* Cl6Fr2Ni (Fm-3m), (110)-oriented surface, 14.5 Å thin film: HSE06 ionization energy 7.52 eV
* Sn2Si5C6Ge (Cm), Ga substituting for Si (site 2 of 5), 6.67% Ga: HSE06 density of states within about 0.4 eV of the Fermi level 0.069 states/eV per atom
* Cu3Ga2Hf2Ni (P3m1), (11-20)-oriented surface, 8.2 Å thin film: r2SCAN mean distance to the nearest neighbour 2.501 Å, distance between the film's outermost nuclei 6.407 Å, shortest distance between two atoms 2.351 Å
* Cr4ScW (F-43m), Mo-on-W substitution (Mo_W), Mo doping level: 12.5%: HSE06 density of states within about 0.4 eV of the Fermi level 0.406 states/eV per atom
* Ti5VN3 (Cmmm), O substituting for N (site 4 of 4), 1 in 12: r2SCAN+D3(BJ) substitution energy -1.45 eV
* hexagonal Ga2S3 (P61): PET-OMat-S+D3(BJ) (machine-learned potential) formation energy -0.77 eV/atom; vs lab value: Ga2S3 (Cc): formation enthalpy = -516 kJ/mol (298 K, thermochemical tables)
* Ca4RhAg3 (R-3m): PBEsol elastic constant C33 86.68 GPa, elastic constant C44 20.48 GPa, Poisson's ratio (Hill average) 0.302, longitudinal speed of sound in a polycrystal 3.841 km/s, transverse speed of sound in a polycrystal 2.045 km/s, elastic Debye temperature 240.1 K
* Au6CaGe2 (P4/mmm): PBEsol density of states within about 0.4 eV of the Fermi level 0.311 states/eV per atom
* L12 ScIr3 (Pm-3m), Hf substituting for Sc, 1 in 8: r2SCAN (remark: doubtful) substitution energy -0.64 eV
* Ag2Se3Si (Cmc21): HSE06 volume 25.1 Å³/atom
* Zr3TaSe8 (C2/m), sheet, 2 layers: r2SCAN+D3(BJ)-ATM work function 5.14 eV
* ordered Ta0.875Nb0.125C (P2/m), neutral C vacancy (V_C) (site 3 of 4), pure-element reservoirs, 32-atom supercell: WC (remark: doubtful: it includes the strain energy of another functional's geometry) formation energy 0.79 eV